Simulation summary

CsNa2Bi [R-3m] by HSE → computed VBM–CBM gap 0.33 eV
BaSr2La3N3O3 [Cm] by GGA-PBEsol (remark: doubtful: it relaxed to a cell whose proportions differ from the given one's by over 8%) → mean electronic dielectric constant ε_∞ 6.345, long-wavelength refractive index n_∞ averaged over polarisation directions 2.519
tau-manganese aluminum [P4/mmm, no. 123], uniaxial strain ∥ [100]: +0.5% by HISS → computed VBM–CBM gap 0.00 eV
magnesium metasilicate [C2/m, no. 12], biaxial ε_∥ = +1.6%, (001) plane by DD-RSH-CAM → computed lowest direct bandgap 8.888 eV [measured: unstrained MgSiO3 (enstatite, Pbca): band gap 8.8 eV (300 K, normal-incidence specular reflectance)]
CoNiAl2 [Cm, no. 8] by MACE-MPA-0 (machine-learned potential) (remark: without LO-TO splitting) → maximum zone-center phonon frequency (no LO-TO splitting) 348 cm⁻¹
ordered Mg0.25Zn0.75Te [P-4m2, no. 115] by PBEsol+U → computed lowest direct bandgap 1.408 eV [measured: Mg0.25Zn0.75Te (alloy, F-43m): band gap 2.4 eV (UV-vis-NIR transmittance)]
Ba2ScBiO6 [R-3, no. 148], biaxial ε_∥ = +2%, (0001) plane by GGA-PBEsol → ε_⊥ (normal to the (0001) plane) -1.312 %
VNb [Cmmm, no. 65] by HSE → computed VBM–CBM gap 0.00 eV
ordered Al2Se1.5S0.5Te [C2, no. 5] by HSE → atomic volume 25.9 Å3/atom
wolframite-type zinc molybdenum oxide by PET-OMAD-S (machine-learned potential) → directionally averaged lattice thermal conductivity κ_L at 300 K 3.613 W/m·K, average κ_L at 300 K (isotopically pure) 3.647 W/m·K
Ag2HgBr2I2 [P1, no. 1], biaxial ε_∥ = +0.75%, (010) plane by r²SCAN → atomic volume 35.3 Å3/atom
ordered K0.4Na0.6H [C2/m, no. 12] by BEEF-vdW → E_f -0.22 eV/atom
Sr2H4SeS3 [Cm, no. 8], uniaxially strained by -3% along [001], zero transverse strain by GW (G₀W₀@r2SCAN) → computed lowest direct bandgap 5.693 eV
LuZnPO [R-3m, no. 166] by r2SCAN+D3(BJ)-ATM → lowest optical phonon frequency at Γ (imaginary shown as negative) 81.86 cm⁻¹, mean electronic dielectric constant ε_∞ 7.783, long-wavelength refractive index n_∞ averaged over polarisation directions 2.790
K3NaMoWO8 [P3m1], +1% uniaxial strain along [11-20] by SOGGA → atomic volume 17.1 Å3/atom
ordered Zr0.5Ti0.5NiGe2 [P4mm, no. 99], under an applied pressure of 10 GPa by r²SCAN → electronic DOS in a window of about ±0.2 eV centered on the Fermi energy 0.632 states/eV per atom
Co4CuAgAl2 [Cmmm, no. 65], biaxial ε_∥ = +1.5%, (001) plane by r²SCAN → atomic volume 12.8 Å3/atom
ordered BaTeSe0.5S0.5 [P1, no. 1] by r²SCAN (remark: without LO-TO splitting) → maximum zone-center phonon frequency (no LO-TO splitting) 287 cm⁻¹
Ti2PtCuIn2 [P-6m2, no. 187] by MACE-MPA-0 (machine-learned potential) → lowest optical phonon frequency at Γ (imaginary shown as negative) 41.33 cm⁻¹
Cr3Si [Fm-3m], +1.6% uniaxial strain along [001] by SevenNet-0 (machine-learned potential) (remark: without LO-TO splitting) → maximum zone-center phonon frequency (no LO-TO splitting) 320 cm⁻¹
TiAu4 [I4/m, no. 87], uniaxially strained by +1.5% along [100], zero transverse strain by HSE → computed VBM–CBM gap 0.00 eV
Cu3Sn [P6_3/mmc, no. 194], biaxial ε_∥ = -2%, (0001) plane by GGA-PBEsol (remark: doubtful) → electronic DOS in a window of about ±0.2 eV centered on the Fermi energy 0.295 states/eV per atom, ΔE vs. the undeformed cell 6.039 meV/atom
MnCo2Sn3 [Cmmm], +2% biaxial strain in the (100) plane by r²SCAN → atomic volume 18.3 Å3/atom
magnesium selenide [P4_2/mnm, no. 136], biaxial ε_∥ = +1.6%, (100) plane by evGW@r2SCAN → computed lowest direct bandgap 4.766 eV [measured: unstrained MgSe (zinc blende, F-43m): band gap 4.05 eV (300 K)]